{"compound": "C24H28N4O14", "space_group": "No. 1", "method": "r2SCAN+rVV10 shifted to the HSE06 gap", "index of refraction at 589 nm along a principal axis tilted 28° from b": 1.56, "principal refractive index at 589 nm (axis inclined 37° to c)": 1.82, "n(589 nm) at 48° from the a axis": 1.96}
{"compound": "perovskite KCuF3", "space_group": "I4/mcm", "method": "r2SCAN shifted to the HSE06 gap", "real part of the refractive index at 589 nm with the electric field perpendicular to c": 1.71, "refractive index along the c axis at 589 nm": 1.66}
{"compound": "AgAl5Te8", "space_group": "P-42m", "method": "r2SCAN+rVV10 shifted to the HSE06 gap", "real part of the refractive index at 589 nm with the electric field perpendicular to c": 3.03, "refractive index along the c axis at 589 nm": 3.08}
{"compound": "YCo2CmO6", "space_group": "Pmc21", "method": "r2SCAN+U shifted to the HSE06 gap", "index of refraction along a at a wavelength of 589 nm": 2.51, "RI at 589 nm (along b)": 2.51, "refractive index along the c axis at 589 nm": 2.55}
{"compound": "Sr3O2(SO4)", "space_group": "No. 36", "method": "r2SCAN shifted to the HSE06 gap", "index of refraction along a at a wavelength of 589 nm": 1.70, "RI at 589 nm (along b)": 1.68, "refractive index along the c axis at 589 nm": 1.72}
{"compound": "Rb3BiPu2O9", "space_group": "No. 156", "method": "r2SCAN shifted to the HSE06 gap", "real part of the refractive index at 589 nm with the electric field perpendicular to c": 2.65, "refractive index along the c axis at 589 nm": 2.63}
{"compound": "Ba6P3Cl2", "space_group": "No. 12", "method": "r2SCAN+rVV10 shifted to the HSE06 gap", "RI at 589 nm (along b)": 2.69, "n(589 nm) at 9° from the a axis": 2.88, "index of refraction at 589 nm almost perpendicular to the ab-plane": 2.87}
{"compound": "Mg14CoVO16", "space_group": "No. 123", "method": "r2SCAN+U shifted to the HSE06 gap", "real part of the refractive index at 589 nm with the electric field perpendicular to c": 1.76, "refractive index along the c axis at 589 nm": 1.77}
{"compound": "Tl2SiS3", "space_group": "No. 12", "method": "r2SCAN+rVV10 shifted to the HSE06 gap", "RI at 589 nm (along b)": 2.68, "n(589 nm) at 20° from the a axis": 2.72, "principal refractive index at 589 nm (axis inclined 51° to c)": 2.94}
{"compound": "Er2SiAt2", "space_group": "No. 164", "method": "r2SCAN+rVV10 shifted to the HSE06 gap", "real part of the refractive index at 589 nm with the electric field perpendicular to c": 2.05, "refractive index along the c axis at 589 nm": 3.37}
{"compound": "SrCd(SO4)2", "space_group": "No. 147", "method": "r2SCAN shifted to the HSE06 gap", "real part of the refractive index at 589 nm with the electric field perpendicular to c": 1.64, "refractive index along the c axis at 589 nm": 1.66}
{"compound": "NaLiY2Te4", "space_group": "No. 10", "method": "r2SCAN+rVV10 shifted to the HSE06 gap", "refractive index n for 589 nm light polarised normal to (001)": 2.82, "RI at 589 nm (along b)": 3.09, "index of refraction along a at a wavelength of 589 nm": 3.09}
{"compound": "ZnScF5", "space_group": "C2/c", "method": "r2SCAN shifted to the HSE06 gap", "refractive index along the c axis at 589 nm": 1.46, "refractive index along a* (λ = 589 nm)": 1.50, "RI at 589 nm (along b)": 1.50}
{"compound": "C11H12OS2", "space_group": "P-1", "method": "r2SCAN+rVV10 shifted to the HSE06 gap", "n(589 nm) at 47° from the a axis": 1.59, "index of refraction at 589 nm along a principal axis tilted 40° from b": 2.10, "n(589 nm) at 43° from the a axis": 2.64}
{"compound": "Sr2Pb(OH)8", "space_group": "P21/c", "method": "r2SCAN shifted to the HSE06 gap", "RI at 589 nm (along b)": 1.73, "n(589 nm) at 10° from the a axis": 1.74, "principal refractive index at 589 nm (axis inclined 33° to c)": 1.75}
{"compound": "MgScAlO4", "space_group": "Imma", "method": "r2SCAN shifted to the HSE06 gap", "index of refraction along a at a wavelength of 589 nm": 1.80, "RI at 589 nm (along b)": 1.82, "refractive index along the c axis at 589 nm": 1.83, "observed": "MgScAlO4 (R-3m): refractive index 1.8148 (at 1690 nm, in the basal plane, Mueller-matrix ellipsometry); MgScAlO4 (YbFe2O4 type, R-3m): refractive index 1.7726 (single crystal, at 589 nm, along c, variable angle spectroscopic ellipsometry)"}
{"compound": "Pb2PaVO6", "space_group": "No. 14", "method": "r2SCAN shifted to the HSE06 gap", "index of refraction at 589 nm almost perpendicular to the ab-plane": 2.38, "RI at 589 nm (along b)": 2.46, "n(589 nm) at 8° from the a axis": 2.47}
{"compound": "Ag2C2O5", "space_group": "P1", "method": "r2SCAN shifted to the HSE06 gap", "n(589 nm) at 37° from the a axis": 1.67, "principal refractive index at 589 nm (axis inclined 37° to c)": 1.86, "index of refraction at 589 nm along a principal axis tilted 15° from b": 1.91}
{"compound": "N3H", "space_group": "No. 9", "method": "r2SCAN+rVV10 shifted to the HSE06 gap", "refractive index n for 589 nm light polarised normal to (001)": 1.40, "RI at 589 nm (along b)": 1.98, "index of refraction along a at a wavelength of 589 nm": 1.98}
{"compound": "FeScO2Br2", "space_group": "No. 25", "method": "r2SCAN+U+rVV10 shifted to the HSE06 gap", "index of refraction along a at a wavelength of 589 nm": 2.38, "RI at 589 nm (along b)": 2.08, "refractive index along the c axis at 589 nm": 2.20}
{"compound": "Rb2TlSbF6", "space_group": "R3", "method": "r2SCAN shifted to the HSE06 gap", "real part of the refractive index at 589 nm with the electric field perpendicular to c": 1.67, "refractive index along the c axis at 589 nm": 1.64}
{"compound": "SrCaZnBi2", "space_group": "No. 36", "method": "r2SCAN+rVV10 shifted to the HSE06 gap", "index of refraction along a at a wavelength of 589 nm": 4.59, "RI at 589 nm (along b)": 4.66, "refractive index along the c axis at 589 nm": 4.55}
{"compound": "C16H12FNO2S", "space_group": "No. 2", "method": "r2SCAN+rVV10 shifted to the HSE06 gap", "principal refractive index at 589 nm approximately along b*": 1.64, "n(589 nm) at 18° from the a axis": 1.87, "principal refractive index at 589 nm (axis inclined 28° to c)": 2.04}
{"compound": "AgInSnTe4", "space_group": "No. 82", "method": "r2SCAN shifted to the HSE06 gap + SOC", "real part of the refractive index at 589 nm with the electric field perpendicular to c": 3.73, "refractive index along the c axis at 589 nm": 3.74}